Computed values

tetragonal BeNaP(100) [P4/nmm], 5.6 Å film
functional: PBEsol
conduction band minimum below the vacuum level: 3.09 eV

tetragonal Mn₂TmGe₂ [I4/mmm]
functional: HSE06
DOS within ~0.2 eV of EF: 0.353 states/eV per atom
DOS spin polarization near EF: -31.41 %
largest local spin magnetic moment μ_spin: 3.589 μ_B
experiment: ordered moment 6.63 μB (polycrystal, for Tm, 2 K, neutron powder diffraction)

LaAuSi [P63/mmc]
functional: PBEsol
DOS within ~0.4 eV of EF: 0.584 states/eV per atom

monoclinic MnNaRb₂O₄(010) [P2₁/m], 5.9 Å film
functional: HSE06
surface energy per unit area: 0.30 J/m^2

monoclinic copper cadmium germanium selenide [Pc], Ge_Cd⁰ center, 32-atom cell, from the pure elements
functional: PBEsol
defect formation energy: 1.39 eV

rhombohedral In₆NP₄As [R3], S_P center (site 2 of 2), 1 in 8
functional: PBEsol
substitutional energy: -0.30 eV

monoclinic MnCaCsCl₆ [C2], Clᵢ⁰ center, 27-atom cell, from the pure elements
functional: PBEsol
defect formation energy: -0.67 eV

orthorhombic Al₅Ga₃P₈ [Amm2], Zn_Ga center (site 2 of 2), 1 in 6
functional: r²SCAN
substitutional energy: 1.22 eV